| Compound | Space group | Case | Theory | Remark | Result | measured |
|---|---|---|---|---|---|---|
| Ga5InTe3Se3 | - | neutral tellurium-on-gallium antisite defect (Te_Ga) (site 5 of 5) in a sheet, supercell of 36 atoms | PBEsol | - | calculated largest E_g near the Fermi energy 0.559 eV; calculated occupied-unoccupied gap 0.000 eV | - |
| Cs4Cl3Br | #65 | substitutional iodine on the chlorine site (I_Cl) (site 2 of 2), 1/12 substitution | PBEsol | - | calculated largest E_g near the Fermi energy 4.246 eV; calculated occupied-unoccupied gap 4.246 eV | - |
| PtLi2H6 | #225 | substitutional iron on the platinum site (Fe_Pt), 1/8 substitution | r2SCAN | doubtful: the run may have ended in a false, metastable or unconverged electronic or spin state | calculated largest E_g near the Fermi energy 1.527 eV; calculated occupied-unoccupied gap 0.000 eV | - |
| Ba2SiSe5 | #8 | - | rev-vdW-DF2 | - | calculated largest E_g near the Fermi energy 1.018 eV; calculated occupied-unoccupied gap 1.018 eV | - |
| RuY6I10 | #2 | neutral ruthenium-on-iodine antisite defect (Ru_I) (site 2 of 5), supercell of 34 atoms | r2SCAN50 | doubtful | calculated largest E_g near the Fermi energy 2.360 eV; calculated occupied-unoccupied gap 2.360 eV | - |
| 2H-SnS2 | P-3m1 | Zr substituting for Sn, 1 in 9 | r2SCAN | - | calculated largest E_g near the Fermi energy 1.390 eV; calculated occupied-unoccupied gap 1.390 eV | SnS2 (P-3m1): band gap = 2.2 eV (n-type) |
| Al7P4As3 | Cm | neutral As-on-Al antisite (site 2 of 7), 42-atom cell | HSE12s | - | calculated largest E_g near the Fermi energy 1.003 eV; calculated occupied-unoccupied gap 0.662 eV | - |
| Li14P2N6O3 | #147 | neutral interstitial oxygen (O_i), supercell of 25 atoms | r2SCAN0 | - | calculated largest E_g near the Fermi energy 6.500 eV; calculated occupied-unoccupied gap 6.500 eV | - |
| Zn6STe5 | #6 | substitutional mercury on the zinc site (Hg_Zn) (site 5 of 6), 1/12 substitution | HSE06 | - | calculated largest E_g near the Fermi energy 1.534 eV; calculated occupied-unoccupied gap 1.534 eV | - |
| BiAuOSe | #4 | - | AM05 | - | calculated largest E_g near the Fermi energy 0.831 eV; calculated occupied-unoccupied gap 0.831 eV | - |
| delafossite CuYO2 | #166 | substitutional rhodium on the copper site (Rh_Cu), 14.3% Rh doping | GAM | doubtful | calculated largest E_g near the Fermi energy 1.749 eV | undoped CuYO2 (phase not stated): optical gap = 3.5 eV |
| SnGe3Si3 | R3m | - | HSE06 | - | calculated largest E_g near the Fermi energy 0.510 eV; calculated occupied-unoccupied gap 0.510 eV | - |
| InLaSr2Te4 | #10 | - | HSE06 | - | calculated largest E_g near the Fermi energy 0.498 eV; calculated occupied-unoccupied gap 0.498 eV | - |
| ScYO3 | #74 | - | HSE12s | - | calculated largest E_g near the Fermi energy 5.486 eV; calculated occupied-unoccupied gap 5.486 eV | ScYO3 (phase not stated): band gap = 5.8 eV (film, co-sputtered on Ge) |
| Ga4NPAs2 | P-4m2 | neutral As-on-P antisite, 32-atom cell | evGW0@r2SCAN | - | calculated largest E_g near the Fermi energy 0.589 eV; calculated occupied-unoccupied gap 0.589 eV | - |
| AcOBr | #129 | neutral bromine-site vacancy (V_Br), supercell of 24 atoms | DD-r2SCANH | - | calculated largest E_g near the Fermi energy 3.908 eV; calculated occupied-unoccupied gap 1.664 eV; cell spin magnetic moment 1 μ_B; maximum local spin moment 0.028 μ_B | - |
| hexagonal LiO | P63/mmc | - | r2SCANh | - | calculated largest E_g near the Fermi energy 3.955 eV; calculated occupied-unoccupied gap 3.955 eV | optical gap = 3.0 eV (powder, 295 K, UV/Vis diffuse reflectance) |
| Cd2GeSiP4 | I-4 | Bi substituting for Cd (site 2 of 2), 1 in 10 | HSE06 | - | calculated largest E_g near the Fermi energy 0.958 eV; calculated occupied-unoccupied gap 0.000 eV | - |
| MoSeTe | #186 | - | rSCAN | - | calculated largest E_g near the Fermi energy 0.806 eV; calculated occupied-unoccupied gap 0.806 eV | - |
| W4STe7 | #6 | substitutional selenium on the tellurium site (Se_Te) (site 6 of 7), 1/14 substitution | HSE12 | - | calculated largest E_g near the Fermi energy 1.090 eV; calculated occupied-unoccupied gap 1.090 eV | - |
| NbTaAl2O8 | #5 | neutral oxygen-site vacancy (V_O) (site 1 of 4), supercell of 24 atoms | DSH | - | calculated largest E_g near the Fermi energy 2.693 eV; calculated occupied-unoccupied gap 2.427 eV | - |
| AlGa2InP4 | #38 | - | HSEsol | - | calculated largest E_g near the Fermi energy 2.027 eV; calculated occupied-unoccupied gap 2.027 eV | - |
| LaSAt | R-3m | As substituting for S, 1 in 8 | DSH | doubtful | calculated largest E_g near the Fermi energy 1.655 eV | - |
| antifluorite CoLi6O4 | - | substitutional manganese on the lithium site (Mn_Li) (site 2 of 2), 4.17% Mn doping | HISS | - | calculated largest E_g near the Fermi energy 1.903 eV; calculated occupied-unoccupied gap 1.809 eV; cell spin magnetic moment 16 μ_B; maximum local spin moment 3.633 μ_B | - |
| GaAlBN3 | P21 | Si substituting for B, 1 in 6 | HSE06 | - | calculated largest E_g near the Fermi energy 4.528 eV; calculated occupied-unoccupied gap 0.000 eV | - |
| chalcopyrite CdSiP2 | - | substitutional gallium on the silicon site (Ga_Si), 1/8 substitution | r2SCAN-L | - | calculated largest E_g near the Fermi energy 1.564 eV; calculated occupied-unoccupied gap 0.000 eV | undoped CdSiP2 (I-42d): band gap = 2.2 eV |
| ilmenite-type ZnSiO3 | R-3 | In substituting for Si, 1 in 8 | mBJ | - | calculated largest E_g near the Fermi energy 5.009 eV; calculated occupied-unoccupied gap 0.000 eV | - |
| SnGe3Si2N8 | #12 | neutral germanium-site vacancy (V_Ge) (4-fold site), supercell of 28 atoms | HSE06 | doubtful: a hybrid seldom loses a moment, so this one has probably kept a false state from its start | calculated largest E_g near the Fermi energy 0.609 eV; cell spin magnetic moment 0.000 μ_B; maximum local spin moment 0.522 μ_B | - |
| TeS | #19 | substitutional iodine on the tellurium site (I_Te) (site 2 of 2), 1/16 substitution | TASK | - | calculated largest E_g near the Fermi energy 0.841 eV; calculated occupied-unoccupied gap 0.000 eV | - |
| Cd8Se3Te5 | #156 | - | HSE06 | - | calculated largest E_g near the Fermi energy 1.097 eV; calculated occupied-unoccupied gap 1.097 eV | - |
| LiNbO3-type TiMgO3 | #161 | substitutional zinc on the magnesium site (Zn_Mg), 1/8 substitution | DD-RSH-CAM | - | calculated largest E_g near the Fermi energy 6.557 eV; calculated occupied-unoccupied gap 6.557 eV | undoped TiMgO3 (R-3): band gap = 3.7 eV (298 K) |
| ilmenite-type LiNbO3 | R-3 | Sn substituting for Nb, 1 in 8 | HSE06 | - | calculated largest E_g near the Fermi energy 4.459 eV; calculated occupied-unoccupied gap 0.370 eV; cell spin magnetic moment 1 μ_B; maximum local spin moment 0.245 μ_B | undoped LiNbO3 (R3c): band gap = 4.0 eV (approximate) |